With r2SCAN, we obtain for the La-Y-Sc compound La$_{4}$Y$_{15}$Sc in P4/mmm, tetragonal a ΔE$_{f}$ of 0.04 eV atom⁻¹. Calculations on magnesium oxide (MgO) in Pm$\bar{3}$m, cubic with r2SCAN yield a ΔE$_{f}$ of -2.16 eV atom⁻¹. When MgO (Fm-3m) is measured, the formation enthalpy is -601.7 kJ/mol (298 K, Kubaschewski thermochemical tables). With r2SCAN, we obtain for lanthanum platinum indium silicide (LaPt$_{2}$InSi) in P4/nmm, tetragonal a ΔE$_{f}$ of -1.10 eV atom⁻¹. With r2SCAN+rVV10, we obtain for C$_{14}$H$_{12}$MnN$_{6}$O$_{6}$ in P2$_{1}$/c, monoclinic a ΔE$_{f}$ of -0.38 eV atom⁻¹. With r2SCAN+rVV10, we obtain for HgInIBr$_{4}$ in C2/m, monoclinic a ΔE$_{f}$ of -0.66 eV atom⁻¹. Calculations on the Y-Ir-Ag compound Y$_{3}$IrAg$_{2}$ in P$\bar{3}$m1, trigonal with r2SCAN yield a ΔE$_{f}$ of -0.54 eV atom⁻¹. With r2SCAN, we obtain for the Y-Au-Al compound Y$_{3}$Au$_{8}$Al$_{3}$ in C2/m, monoclinic a ΔE$_{f}$ of -0.77 eV atom⁻¹. With r2SCAN, we obtain for palladium vanadium oxide (Pd$_{2}$V$_{2}$O$_{7}$) in C2/c, monoclinic a ΔE$_{f}$ of -1.74 eV atom⁻¹. Calculations on cesium thallium yttrium bromide (Cs$_{2}$TlYBr$_{6}$) in P2$_{1}$/c, monoclinic with r2SCAN+rVV10 yield a ΔE$_{f}$ of -1.91 eV atom⁻¹. With r2SCAN+U, we obtain for lithium vanadium fluoride (Li$_{4}$V$_{2}$F$_{9}$) in P$\bar{3}$c1, trigonal a ΔE$_{f}$ of -3.14 eV atom⁻¹. Calculations on K$_{2}$CuFe(CN)$_{6}$ in C2/m, monoclinic with r2SCAN yield a ΔE$_{f}$ of -0.05 eV atom⁻¹. Calculations on titanium silver boride (TiAgB) in P$\bar{3}$m1, trigonal with r2SCAN yield a ΔE$_{f}$ of -0.52 eV atom⁻¹. Calculations on C$_{11}$H$_{18}$N$_{6}$ in P$\bar{1}$, triclinic with r2SCAN+rVV10 yield a ΔE$_{f}$ of -0.06 eV atom⁻¹. Calculations on the Sr-La-Pt compound SrLa$_{2}$Pt in R3m, rhombohedral with r2SCAN yield a ΔE$_{f}$ of -0.63 eV atom⁻¹. Calculations on RaGa2 in P6/mmm with r2SCAN yield a ΔE$_{f}$ of -0.46 eV atom⁻¹. With r2SCAN+rVV10, we obtain for LiScIn2Cl6 in Fm-3m a ΔE$_{f}$ of -1.84 eV atom⁻¹. Calculations on cesium praseodymium scandium selenide (Cs$_{3}$Pr$_{2}$ScSe$_{6}$) in C2/m, monoclinic with r2SCAN+rVV10 yield a ΔE$_{f}$ of -1.95 eV atom⁻¹. With r2SCAN+rVV10, we obtain for the Ba-Pt compound Ba$_{3}$Pt in Cmmm, orthorhombic a ΔE$_{f}$ of -0.48 eV atom⁻¹. With r2SCAN, we obtain for the V-W-Mo compound V$_{5}$WMo$_{4}$ in P4/mmm, tetragonal a ΔE$_{f}$ of -0.12 eV atom⁻¹. With r2SCAN, we obtain for the Sr-Au-Sn compound Sr$_{3}$Au$_{6}$Sn$_{5}$ in Pmmn, orthorhombic a ΔE$_{f}$ of -0.58 eV atom⁻¹. Calculations on Na3Mg2PaTe6 in C2/m with r2SCAN+rVV10 yield a ΔE$_{f}$ of -1.09 eV atom⁻¹. Calculations on nickel iron selenide (NiFeSe$_{4}$) in C2/m, monoclinic with r2SCAN+rVV10 yield a ΔE$_{f}$ of -0.29 eV atom⁻¹. With r2SCAN, we obtain for the La-Mg-Al compound LaMg$_{4}$Al$_{2}$ in Cmmm, orthorhombic a ΔE$_{f}$ of -0.21 eV atom⁻¹. With r2SCAN, we obtain for the Cr-Ni-Ir compound Cr$_{2}$NiIr in Pmm2, orthorhombic a ΔE$_{f}$ of -0.09 eV atom⁻¹. With r2SCAN+rVV10, we obtain for Sr$_{3}$O$_{2}$Cl$_{2}$ in C2/m, monoclinic a ΔE$_{f}$ of -2.93 eV atom⁻¹. With r2SCAN, we obtain for Cu2NiGeSe4 in C2 a ΔE$_{f}$ of -0.29 eV atom⁻¹. Calculations on iron indium titanium oxide (FeIn$_{3}$Ti$_{2}$O$_{10}$) in P2$_{1}$, monoclinic with r2SCAN+U yield a ΔE$_{f}$ of -2.40 eV atom⁻¹. Calculations on manganese rhodium oxide (MnRh$_{2}$O$_{6}$) in P4$_{2}$/mnm, tetragonal with r2SCAN+U yield a ΔE$_{f}$ of -1.29 eV atom⁻¹. With r2SCAN+U, we obtain for RaSrMnWO$_{6}$ in F$\bar{4}$3m, cubic a ΔE$_{f}$ of -2.72 eV atom⁻¹. With r2SCAN, we obtain for Sc4Pd5Cu in P4/mmm a ΔE$_{f}$ of -0.80 eV atom⁻¹. Calculations on the Sc-Mg-Ag compound Sc$_{3}$Mg$_{2}$Ag in P4/mmm, tetragonal with r2SCAN yield a ΔE$_{f}$ of -0.11 eV atom⁻¹. Calculations on the Hf-Cu-Zn compound HfCuZn$_{4}$ in P4/mmm, tetragonal with r2SCAN yield a ΔE$_{f}$ of -0.13 eV atom⁻¹.